Simulation summary

| Formula | Space group | System | Method | Theoretical bandgap [eV] | lab value |
|---|---|---|---|---|---|
| CoB2 | P63/mmc | - | HSEsol | 0.00 | - |
| cubic Tl3NbS4 | I-43m | - | HSE06 | 3.20 | band gap = 2.58 eV |
| β-cristobalite AlPO4 | F-43m | - | B3PW91 | 7.74 | AlPO4 (phase not stated): optical gap = 8.1 eV |
| CuNbO3 | C2/m | - | GW (G0W0 from r2SCAN) | 2.39 | band gap = 2.0 eV (monoclinic) |
| monoclinic La4AlPt3Ge4 | C2 | - | BEEF-vdW | 0.00 | - |
| monoclinic Fe2Al3Ga | C2 | (001)-plane biaxial strain: -0.5% | LAK | 0.43 | - |
| rhombohedral K2InBiCl6 | R3 | +1.12% shear, axes [11-20] and [0001] | r2SCAN | 2.66 | - |
| SrCaMg4In2Sn2 | Amm2 | - | HSE06 | 0.00 | - |
| cubic Ta3Se | Pm-3n | - | OFR2 | 0.00 | - |
| tetragonal Ba2VS2Se2 | I4/mmm | lattice fixed to that of Ba2TaS2Se2 | HSE06 | 0.00 | - |
| monoclinic Nb3Ru | C2/m | - | PBEsol | 0.00 | - |
| orthorhombic SrCuGa2Sn | Imm2 | lattice fixed to that of SrAuGa2Sn | HISS | 0.00 | - |
| tetragonal KMg4SbBi2 | P4/mmm | uniaxially strained by +0.8% along [001] | HSE06 | 1.21 | - |
| chalcostibite CuSbS2 | - | (001)-plane biaxial strain: -1% | HSE06 | 1.68 | unstrained CuSbS2 (Pnma): band gap = 1.5 eV (approximate) |
| rhombohedral GdScO2 | R-3m | lattice fixed to that of LuScO2 | HSE06 | 0.00 | - |
| FeGe2 | P42/mnm | - | GW (G0W0 from HSE06) | 0.92 | FeGe2 (I4/mcm): band gap = 0 eV (metallic, no gap) |